formula, symmetry, case, method, remark, result, measured
surface step CH3OH* → CH3* + OH* on Ru (0001) precovered by 1.3 (Cp) per nm², -, surface cell area 1.59 nm², r2SCAN+rVV10//rev-vdW-DF2, not checked against measurements, ΔE_rxn (species adsorbed separately) -1.09 eV, -
"amorphous multicomponent oxide with In, Ga and Zn cations in a mole ratio of 3:1:1", -, "O atom (neighbours Ga at 1.89 Å (which has 4 O), Zn at 2.03 Å (4 O), In at 2.23 Å (5 O), In at 2.39 Å (6 O)), sample 5, generated by quenching, no defect introduced, smeared by 1 eV, energy axis anchored to the peak position measured for ZnO", r2SCAN with half a core hole, such values missed their lab check; a learned potential made the glass, "oxygen K-edge photoabsorption onset (defined by σ reaching 0.25 Mb) 531.57 eV; O K-edge absorption centroid position in the 528–548 eV window 538.63 eV; photon energy of the 1st of 3 absorption maxima at the oxygen K edge 533.6 eV; O K-edge NEXAFS peak energy (2nd peak out of 3) 539.2 eV; E_peak (O K-edge absorption, peak 3 of 3) 542.1 eV", -
Si (elemental silicon), -, "substitutional Zn impurity paired with Ni in an interstitial position (Zn_Si–Ni_i), charge -1, spin 1/2, about Cs symmetry, nucleus: Ni with 5 Si at 2.30 to 2.34 Å and 1 Zn at 2.38 Å, part of the defect and with the most spin", DD-PBE0 on HSE06 geometries, "transition-metal guests' couplings missed their lab check; the orbital term is left out, and may be large", ⁶¹Ni anisotropic hyperfine interaction constant b (A∥ = a + 2b) 23.0 MHz, -
pristine Mo(110) slab, -, "loss peak (mostly the C-H stretch of CH3 bonded to Mo and Si; the higher in wavenumber of 2 such) in the infrared difference spectrum (after less before, reacting groups only, field normal to the surface, 20 cm-1 line width) of the step F* + SiMe3* → SiMe3F (earlier: SiMe3F dissociates at its bond to F), cell area 1.1 nm²", r2SCAN+rVV10, not checked against measurements; the product may have lower forms, "infrared (IR) absorption intensity lost per simulation cell, as for one line of the same height 6.2 km/mol", -
pre-reaction complex of the gas-phase protolysis AlCl2F + HCl → AlCl3 + HF, -, S = 0, PBE0-D3(BJ)//ωB97X-D3(BJ), not checked against measurements, enthalpy relative to the separated reactants at 298 K -42.2 kJ/mol, -
silicon at the coherent interface between Ir(111) and Ru(0001), -, "area per solute 0.77 nm², surface cell ratio 1:1, relative rotation 0°, residual Ru strain 0.5% / 0.5%", DFT (PBEsol), "the same calculation in r2SCAN missed its lab check; an idealized interface, with no sites tried inside the Ru; the conductor would break within itself first", "Rice-Wang embrittlement energy per solute atom, signed negative for embrittlers and positive for cohesion enhancers, solute ending up on the Ir fracture surface -0.83 eV", -
"Ge(100)-(2×1), with one SH and one H on each dimer, and every SH on the same side of the row", -, "F atom (in F5W; bonded to W; F-W 1.88 Å; one of 4 alike) of the adsorbed product of the step S-H* + WF6 → S-WF5* + HF, coverage 0.78 per nm²", HSE06 ΔSCF on r2SCAN+rVV10 geometries, "not checked against measurements; the product may have lower forms; less sure, as electrons probably drifted into a level that the hole pulls down", F 1s binding energy shift relative to F bonded to W in gas-phase WF6 -3.33 eV, -
amorphous Si4O5N2 network, -, "reaction Si-O + HCl → Si-Cl + H-O of one molecule with one Si-O bond, for the bond with the lowest-energy transition state found", rev-vdW-DF2 on r2SCAN+rVV10 geometries, "barely checked against measurements; a learned potential made the glass; probably about 0.2 eV too low, to judge by coupled cluster on molecules", E_act with respect to the molecule's most favorable state next to the bond 0.54 eV, -
AlN (aluminium nitride), -, "Zn-on-Al substitution paired with a N vacancy defect (Zn_Al–v_N), spin magnetic moments of 1 and 0 μB in charge states +1 and 0, respectively", DD-r2SCAN, such values missed their lab check, "vertical emission energy for radiative electron capture at charge state +1 3.37 eV; vertical optical transition energy for electron ionization at q = 0 5.70 eV; Eem^vert (h⁺ capture, initial q = 0) 0.95 eV; E_abs for hole photoemission to the valence band from q = +1 (vertical) 3.27 eV", -
monoclinic hafnium(IV) oxide, -, "Y-on-Hf substitution paired with an O vacancy defect (Y_Hf–v_O), charge -1, on the O site with 3 Hf at 2.04 to 2.14 Å, atom: Hf with 6 O at 2.05 to 2.36 Å, 2.0 Å from the defect", r2SCAN meta-GGA, the vacancy's electrons may be shared out unevenly, ground-state q_Bader(Hf) 2.01 e; Δq_Bader(Hf) relative to the pristine bulk -0.64 e, -
intermetallic IrAl, Pm-3m, "Fe diffusing by the vacancy mechanism, Ir-site substitutional–vacancy pair, vacancy also on the Ir site", PBEsol on r2SCAN geometries, not checked against measurements; may not be converged with the cell's size, solute–vacancy binding energy (positive = attractive) -0.09 eV, -
gaseous AlH2(OEt), -, name: ethoxodihydridoaluminium, binary-encounter-Bethe (BEB) theory on G0W0 levels//ωB97X-D3(BJ), not checked against measurements, total electron-impact ionization cross section at 100 eV 10.9 Å²; total electron-impact ionization cross section at 200 eV 8.62 Å²; total electron-impact ionization cross section at 500 eV 5.03 Å²; total electron-impact ionization cross section at 1000 eV 3.04 Å², -
gaseous MoCl5(OH), -, name: pentachloro(hydroxo)molybdenum, G0W0@ωB97X-D3(BJ)//ωB97X-D3(BJ), not checked against measurements, "IE of occupied level 7, numbered from the top with degenerate levels merged 13.4 eV; IE of occupied level 8, numbered from the top with degenerate levels merged 13.9 eV; IE of occupied level 9, numbered from the top with degenerate levels merged 14.2 eV; IE of occupied level 10, numbered from the top with degenerate levels merged 14.7 eV; IE of occupied level 11, numbered from the top with degenerate levels merged 15.0 eV; IE of occupied level 12, numbered from the top with degenerate levels merged 15.1 eV", -
amorphous In-Ga oxide (In:Ga = 2:1), -, "O atom (bonded to 3 In and 1 Ga at 1.87 to 2.26 Å), defect-free, quenched sample 6", r2SCAN with semicore states, such values missed their lab check; a learned potential made the glass, nuclear quadrupole coupling constant C_Q of ¹⁷O 1.63 MHz, -
(101)-oriented alpha-cristobalite SiO2 with a silanol number of 4.9 OH/nm2 (all single silanols), -, "reaction Si-O-H* + Ti(OMe)4 → Si-O-Ti(OMe)3* + MeOH (next cycle's ligand exchange; following O-H* + SiCl4 → O-SiCl3* + HCl and then O-SiCl3* + H2O → O-SiCl2(OH)* + HCl and then O-SiCl2(OH)* + H2O → O-SiCl(OH)2* + HCl and then O-SiCl(OH)2* + H2O → O-Si(OH)3* + HCl; the grafted Si is bonded to one O of the surface), 1.63 nm² supercell", transition-state theory on rev-vdW-DF2//r2SCAN+rVV10, r2SCAN+rVV10 missed its lab check on barriers; the products lie above the transition state, common logarithm of the rate coefficient in s⁻¹ for reaction from the adsorbed state at T = 100 °C 10.1; common logarithm of the rate coefficient in s⁻¹ for reaction from the adsorbed state at T = 200 °C 10.7; common logarithm of the rate coefficient in s⁻¹ for reaction from the adsorbed state at T = 300 °C 11.1; common logarithm of the rate coefficient in s⁻¹ for reaction from the adsorbed state at T = 400 °C 11.4, -
an intermediate of the gas-phase ligand exchange Mo(CH2CHCH2)Cp(CO)2 + AlH(CH3)2 → MoHCp(CO)2 + Al(CH2CHCH2)(CH3)2, -, "singlet, with both the old and the new bonds", r2SCAN-D4//ωB97X-D3(BJ), not checked against measurements, enthalpy relative to the separated reactants at 298 K -38.6 kJ/mol, -
the gas-phase reaction Sb(CF3)3 → Sb(CF3)2 + CF3, -, -, a collision-limit estimate on ωB97M-V//PBE0-D3(BJ), not checked against measurements, log10 of the upper-bound first-order rate constant (s⁻¹) in the high-pressure limit at 300 °C -0.9; log10 of the upper-bound first-order rate constant (s⁻¹) in the high-pressure limit at 400 °C 2.2, -
shorted MFM capacitor with a Pca21 Hf0.5Zr0.5O2(001) ferroelectric layer and SrVO3(001) electrodes (SrO termination), -, "8 cation planes thick, ordered alloy, cubic perovskite SrVO3 strained to fit the film, abrupt single-domain model, polarization counted from cubic fluorite", LDA on r2SCAN+rVV10 geometries, the same calculation in HSE06 missed its lab check; the electrode is strained by up to 6.8%; sensitive to spin, EC − EF at the interface that the polarisation points away from 1.30 eV; electron Schottky barrier height with polarization pointing toward the interface 2.02 eV; p-type Schottky barrier with polarisation pointing away from the interface 2.70 eV; Φp (P pointing toward the interface) 1.98 eV, -
coherent rutile TiO2/SnO2 multilayer with periodic (101) stacking, -, "fully relaxed P21/c cell, 3/1 cation-plane repeat, ideal rutile coordinate system", DFT-LDA, not checked against measurements; the rutile cell can't hold a distortion that may lower it; functionals disagree on whether it's polar; undoped rutile TiO2 comes out much too soft, polarization P from ionic displacements and formal charges 0.0 μC cm⁻², -
HfB2 (hafnium diboride), P6/mmm, AlB2 prototype, r2SCAN meta-GGA, -, a 3.136 Å; lattice parameter c 3.482 Å, "a = 3.14, c = 3.48 Å (powder)"
heavily doped SiGe (F-43m) with 3.12% substitution of Si by Zn ([Zn] = 7.3×10²⁰ cm⁻³), -, "non-SOC calculation, ordered alloy host at its undoped r2SCAN lattice constants, periodic neutral impurity array", HSE06 on r2SCAN geometries, not checked against measurements; the band is ill-defined at some k-points; the Fermi level is uncertain, εv − εF 0.395 eV; distance of the Fermi level below the bottom of the conduction band 1.253 eV, -
HfC (hafnium(IV) carbide), Fm-3m, Mo-on-Hf substitution (Mo_Hf), optB86b-vdW on r2SCAN geometries, not checked against measurements, solution energy of Mo relative to bulk Mo and bulk Hf 2.09 eV, -
InP (indium monophosphide), F-43m, "primary knock-on phosphorus atom, 144-atom simulation box at 0 K, 4 bonded In neighbours, knock-on along [0.17 -1 0.01] at 48° to the direction towards one of them, In atom 4.6 Å forward along the recoil axis and 1.7 Å off it", r2SCAN molecular dynamics, -, peak kinetic energy of the most energetic secondary recoil for a primary recoil of 6.91 eV 0.8 eV; peak kinetic energy of the most energetic secondary recoil for a primary recoil of 8.29 eV 0.9 eV; peak kinetic energy of the most energetic secondary recoil for a primary recoil of 9.95 eV 0.8 eV; peak kinetic energy of the most energetic secondary recoil for a primary recoil of 11.9 eV 1.0 eV; peak kinetic energy of the most energetic secondary recoil for a primary recoil of 14.3 eV 1.7 eV; peak kinetic energy of the most energetic secondary recoil for a primary recoil of 15.7 eV 1.7 eV, -
CHCHCH(a) → C2H2(a) + CH(a) on the rhodium (100) surface, -, -, rev-vdW-DF2, -, stretched C–C distance of the dissociating bond in the transition state 1.68 Å; TS imaginary mode frequency with a frozen slab (absolute value) 335 cm⁻¹; net charge on the adsorbate at the saddle point (Bader partitioning) -0.59 e; zero-point energy contribution to the forward activation barrier -0.11 eV, -